We ran DFT-PBEsol on the (101) surface of orthorhombic CaCu2Al [No. 33] and found that its surface energy is 1.2 J/m².
We ran r2SCAN+rVV10 on triclinic Ca2(O2)F2 [No. 2] and found that its density is 3.24 g/cm³, its energy above competing phases is 26 meV/atom and its cohesive energy is 5.22 eV/atom.
When orthorhombic Ta3B4 [No. 71] is calculated with DFT (r2SCAN), the shear modulus is 225 GPa and the Young's modulus is 542 GPa.
We ran DFT (r2SCAN) on rhombohedral DyInO3 [No. 148] and found that its volume is 14 Å³ per atom.
We ran DFT (r2SCAN) on monoclinic Zn4SiO6 [No. 4] and found that its shear modulus is 38 GPa and its Young's modulus is 102 GPa.
When delta-GaSe [P63mc] is calculated with HSE06+D3, the volume is 24 Å³ per atom. When GaSe (P63mc) is measured, the volume is 24.41 Å³/atom (diffraction).
We ran DFT-PBEsol on rhombohedral MgPt2Al4 [No. 166] (wavelength: 800, thickness: 10) and found that its least plasma energy over polarisations is 6.69 eV, its ratio of the second-greatest to the greatest of the three principal plasma energies is 1, its width of the clear window above the lowest plasmon is 0.00 eV, its reflectance at 800 nm is 82 %, its plasmonic quality −ε1/ε2 at 800 nm is 2.71 and its lightness L* is 69.
We ran HSE06, with r2SCAN's spin-orbit correction on orthorhombic Ti2N2ICl [No. 51] (wavelength: 850, thickness: 1500, diameter: 30, bias: 3, gap: HSE06, bands: hse06) and found that its calculated band gap in the photodiode is 0.84 eV.
When monoclinic ErCuO2 [No. 13] is calculated with r2SCAN+U, the shear modulus is 50 GPa and the Young's modulus is 133 GPa.
We ran Meep, on r2SCAN with the gap of HSE06 on Pt4SeS3 [P2] and found that its wire-grid extinction ratio at 193 nm is 27.8 dB and its wire-grid transmittance at 193 nm is 28 %.
When rhombohedral KZnGa3P4 [No. 160] (temperature: 300) is calculated with Boltzmann equation in the hybrid HSE06, the mean lattice thermal conductivity in HSE06 at 300 K is 9.3 W/(m K), the lattice thermal conductivity in its worst direction at 300 K by the Boltzmann equation in HSE06 is 1.81 W/(m K), the ratio of the best direction's lattice thermal conductivity to the worst's at 300 K by the Boltzmann equation in HSE06 is 7.22, the mean width of the phonons, as a share of their frequency, at 300 K by the Boltzmann equation in HSE06 is 0.92 % and the share of the lattice thermal conductivity that is tunnelling between modes at 300 K by the Boltzmann equation in HSE06 is 1.07 %.
When trigonal KZr5N6 [No. 164] is calculated with phonons alone in r2SCAN, at 300 K, the mean free path of electrons at 300 K in r2SCAN is 2.6 nm.
When MoO3 [Pmc21] is calculated with r2SCAN+U, the calculated band gap is 2.4 eV. Experiment gives MoO3 (Pnma) a band gap of 2.8 eV (powder, diffuse reflectance).
We ran DFT (r2SCAN) on Ba3Ga2N4 [Pnna] and found that its formation energy is -0.7 eV per atom.
We ran DFT (r2SCAN) on AgCuHgSnTe4 [I-4] (temperature: 300, doping: 20) and found that its calculated band gap with spin-orbit coupling, negative for an overlap is -0.20 eV.
We ran DFT-PBEsol on hexagonal HfN [No. 194] and found that its density is 14.00 g/cm³, its energy above competing phases is 21 meV/atom and its states at Fermi level is 0.32 per eV per atom. Experimentally, HfN (fcc, Fm-3m) has a density of 13.94 g/cm³.
We ran DFT (r2SCAN) on Tm3S2 [P-3m1] and found that its volume is 23 Å³ per atom.
We ran DFT (r2SCAN) on tetragonal BaCu4Al4 [No. 139] and found that its magnetic moment is 0.0 μB per atom.
We ran vdW-DF3-opt2 on tetragonal PdRe2O8 [No. 81] and found that its volume is 17 Å³ per atom.
We ran r2SCANh on monoclinic LaCdGaTiO6 [No. 7] and found that its formation energy is -2.8 eV per atom.
We ran r2SCAN+rVV10 on BCT-ZnO and found that its magnetic moment is 0.0 μB per atom. Experiment gives ZnO (P63mc) a saturation moment per atom of 0.0045 μB (298 K, defect-induced magnetism, 480 nm thick film, maximum versus thickness; bulk is diamagnetic, SQUID magnetometry).
When rhombohedral Sr3ScRhO6 [No. 167] is calculated with DFT (r2SCAN), the lattice thermal conductivity along a at 300 K by the Boltzmann equation in r2SCAN is 5.32 W/(m K), the lattice thermal conductivity along b at 300 K by the Boltzmann equation in r2SCAN is 5.32 W/(m K), the lattice thermal conductivity along c at 300 K by the Boltzmann equation in r2SCAN is 10.02 W/(m K), the free path beyond which half of the heat is carried at 300 K by the Boltzmann equation in r2SCAN is 21.6 nm, the mean lattice thermal conductivity with one isotope of each element at 300 K by the Boltzmann equation in r2SCAN is 6.90 W/(m K) and the share of the heat-carrying phonons' scattering that is by four-phonon collisions at 300 K by the Boltzmann equation in r2SCAN is 5.5 %.
When the (0001) surface of hexagonal Ti2Be2C3 [No. 194] is calculated with DFT (r2SCAN), the surface energy is 1.9 J/m².
When the (11-20) surface of VMo2 [P-3m1] is calculated with DFT (r2SCAN), the work function is 4.6 eV.